Simulation summary

vdW-DF-C09 gives CuAgS (space group C2/m, No. 12) a cell volume per atom of 15.5 A^3/atom. In experiments on CuAgS (Pmc21), the volume is 17.58 Å³/atom (13 K, diffraction).
rev-vdW-DF2 predicts that TiSnSe₄ (space group P3̄m1, No. 164) has a min. optical phonon freq. at Γ (imag. as negative) of 28.79 cm⁻¹.